Computed values

periclase (MgO) by HSE06@PBE => computed bandgap 6.63 eV; vs measured: band gap = 7.7 eV (approximate)
InAl2Sb3 in P3m1 by DFT-LDA => computed bandgap 0.41 eV
1H-CaAlSi(11-20) slab in P-6m2, d_slab = 4.2 Å by PBE+D3 => computed bandgap 0.00 eV; vs measured: bulk CaAlSi (P-6m2): band gap = 0 eV (a metal, no gap)
ordered Hf0.5Ti0.5N(110) slab in P4/mmm, d_slab = 10.9 Å by PW91 => computed bandgap 0.00 eV
A-type Y2O3 in P-3m1 by HSE06@PBE => computed bandgap 5.90 eV; vs measured: Y2O3 (Ia-3): band gap = 5.6 eV (approximate value)
gamma-Co2SiO4 by HSE03 => computed bandgap 0.00 eV
zircon-type ScAsO4 in I41/amd by GGA-PBEsol => computed bandgap 3.28 eV
MgZnSSe(11-20) slab in P3m1, d_slab = 8.1 Å by GGA-PBE => computed bandgap 2.59 eV
ordered In0.5Ga0.5S in R3m by HSE06@PBE => computed bandgap 1.64 eV
YSc2InAlN5(010) slab in Imm2, d_slab = 9.2 Å by HSE => computed bandgap 2.06 eV
Ni2MnFe(110) slab in P4/mmm, d_slab = 5.6 Å by GGA-PBE => computed bandgap 0.00 eV
GaLuO3 in R3 by GGA-PBEsol => computed bandgap 3.09 eV
Ni2SbPS6 in P31m by rev-vdW-DF2 => computed bandgap 0.00 eV
In2GaN2As(11-20) slab in P3m1, d_slab = 7.2 Å by GGA-PBEsol => computed bandgap 0.27 eV
AlGaPBr, two-dimensional structure by HSEsol => computed bandgap 0.95 eV
B1 LiCl(001) slab, d_slab = 15.4 Å by HSE => computed bandgap 7.06 eV; vs measured: bulk LiCl (rock salt, Fm-3m): band gap = 9.4 eV (mostly low-temperature values)